Calculated properties

## Mg2Zn7InSbTeO16 in C222_1
DFT-r2SCAN results
formation energy from the elements: -1.8 eV atom⁻¹

## Hf10C6As5 in P2/m
DFT-r2SCAN results
magnetic moment: 0.0 Bohr magnetons per atom

## hafnium platinum antimonide Hf3Pt3Sb4 in I-43d
DFT-r2SCAN results
D_calc: 12.85 g/cm^3
cohesive energy: 5.42 eV atom⁻¹

## Os2SiS3 in P-1
r2SCAN+rVV10 results
incompressibility: 172 GPa

## CuGaGe2N4 in I-4
DFT-r2SCAN results
formation energy from the elements: -0.2 eV atom⁻¹

## Ca2WTeO8 in I-4
DFT-r2SCAN results
shear modulus of elasticity: 39 GPa
Young's modulus E: 102 GPa

## potassium lanthanum vanadium oxide KLaVO4 in P4/nmm
DFT-r2SCAN results
formation energy from the elements: -3.0 eV atom⁻¹

## strontium boroarsenate (SrBAsO5) in P3_1, neutral O vacancy
r2SCAN with the RPA's correction results
O vacancy formation energy with RPA correction: 2.48 eV

## intermetallic WGa4 in Im-3m
DFT-r2SCAN results
shear modulus of elasticity: 72 GPa
Young's modulus E: 176 GPa

## scandium hafnium sulfide Sc2Hf5S13 in R3, (0001) surface plane
r2SCAN+rVV10 results
surface formation energy: 0.3 J/m^2

## indium(II) sulfide (InS) in R3m
DFT-HSE06 results
calculated direct gap Eg^dir: 1.66 eV
calculated Eg^SOC: 1.66 eV
observed: InS (Pnnm): smallest direct gap = 2.44 eV (single crystal, 300 K, optical measurements); InS (orthorhombic, Pnnm): band gap = 2.07 eV (4.2 K)

## KWO3 in P63/mmc
r2SCAN+rVV10 results
incompressibility: 163 GPa

## CsRbHf4Zr4N10 in Pmc2_1
r2SCAN+rVV10 results
shear modulus of elasticity: 103 GPa
Young's modulus E: 259 GPa

## HfNb9C2P7SBr in R3m, (0001) surface plane
r2SCAN+D4 results
surface formation energy: 0.2 J/m^2

## intermetallic TmMnFe5Sn6 in Cmm2
DFT-r2SCAN results
incompressibility: 97 GPa

## caesium tellurate (Cs2TeO4) in Pnma
the study of doping limits (r2SCAN, against HSE06's band edges) results
n-type doping limit below the conduction band minimum: 0.47 eV

## scandium copper oxide Sc6Cu2O in P2_1/c, (101) surface plane
r2SCAN+rVV10 results
surface formation energy: 1.8 J/m^2

## ZnSnAsP in I2_12_12_1
r2SCAN+rVV10, with faces that a learned potential relaxed and DFT didn't results
formation energy of a 5 nm nanoparticle from MLIP-relaxed slabs (no DFT relaxation): -0.080 eV atom⁻¹

## silver niobium oxide AgNbO4 in P-1, (11-1) surface plane
the study of adsorption in HSE06 (starting from r2SCAN's structures) results
DFT-HSE06 adsorption energy of atomic hydrogen: -2.33 eV

## barium cobalt gallium germanide BaCoGaGe2 in I4mm
DFT-r2SCAN results
site magnetic moment (max.): 1.30 μB
net magnetization: 0.00 T
abs(P(EF)): 0.00 %
energy gain of the FM state over the most stable alternative spin configuration: -22 meV per magnetic atom

## NaLiGd2Mg2Si2O8F4 in I41/acd
DFT-r2SCAN results
mean atomic volume: 11 Å³ per atom

## intermetallic Pr3Nd2Pt2Bi in Pna2_1
DFT-r2SCAN results
remark: 4f moments left out
magnetic moment: 0.0 Bohr magnetons per atom

## NiMn3O8·4H2O in P-1
r2SCAN+rVV10 results
D_calc: 3.09 g/cm^3
ΔE vs. competing phases: 69 meV per atom
cohesive energy: 4.21 eV atom⁻¹

## KBa7Hf4Ta4O24 in P-43m
DFT-r2SCAN results
incompressibility: 183 GPa